DFT results

half-Heusler HfNiSn (F-43m); r2SCAN+rVV10; mean atomic volume 19 Å^3/atom [measured: volume = 18.77 Å³/atom (diffraction)]
Bi3O4Cl (C2/c); GGA-PBE; mean atomic volume 20 Å^3/atom [measured: volume = 18.66 Å³/atom (293 K, diffraction)]
La3Se4 (#220); revPBE+D3; net magnetization 0.0 μ_B/atom
Na3Sn2ClF6 (#167), r²SCAN-relaxed geometry; G0W0 from HSE06; computed bandgap 6.0 eV [measured: optical gap = 3.88 eV (UV-vis-NIR diffuse reflectance edge)]
C14 ScMn2; optB86b-vdW (remark: in its own antiferromagnetic order); net magnetization 0.0 μ_B/atom
perovskite potassium zinc fluoride; optB86b-vdW; c33 134 GPa; c44 34.2 GPa; c66 34.2 GPa [measured: C44 = 38.1 GPa]
BaSn5 (#191); r2SCAN0; cell length a 5.319 Å; unit-cell parameter c 7.252 Å [measured: a = 5.37, c = 7.097 Å (hexagonal, single crystal, 300 K, single-crystal X-ray diffraction)]
Na2In2SiS6 (#9); HSE; computed Eg (direct) 3.51 eV [measured: band gap = 3.27 eV (monoclinic)]